DFT results

With r²SCANh, we obtain for Mg2CdO3 (P4_2/mmc) a volume of 16.2 A^3/atom.

Calculations on rock salt gallium(III) phosphide (Fm-3m) with MS2 yield a volume of 16.8 A^3/atom. In experiments on GaP (F-43m), the volume is 20.24 Å³/atom (diffraction).

Calculations on IrCoGeSi (Pmn2_1) with r²SCAN+rVV10 yield a volume of 13.4 A^3/atom.

Calculations on Pb2GeSn (P-4m2) with r²SCAN+rVV10 yield a volume of 34.9 A^3/atom.

With r²SCAN+rVV10, we obtain for SnGeSe3 (P2_1/c) a volume of 27.5 A^3/atom.

With r²SCAN+D3(BJ)-ATM, we obtain for In3AlAs4 (I-42m) a volume of 26.6 A^3/atom.

Calculations on Cd2Hg2SeS2Te (Pm) (-2% uniaxial strain along [010]) with Stillinger-Weber (force field) yield a volume of 27.4 A^3/atom.

Calculations on cubic perovskite calcium tin oxide with r2SCAN yield a volume of 13.0 A^3/atom. In experiments on CaSnO3 (Pm-3m), the volume is 10.97 Å³/atom (diffraction).

With PET-OMAD-S (machine-learned potential), we obtain for MgCd4Te5 (I-4m2) a volume of 34.1 A^3/atom.

With PET-OMAD-S+D3(BJ) (machine-learned potential), we obtain for ZrTiS6 (Pm) a volume of 17.9 A^3/atom.

With MACE-MPA-0+D3(BJ) (machine-learned potential), we obtain for K3NaSe4O10 (Pm) a volume of 18.5 A^3/atom.

Calculations on LiAgS (Cmme) with rSCAN yield a volume of 19.0 A^3/atom.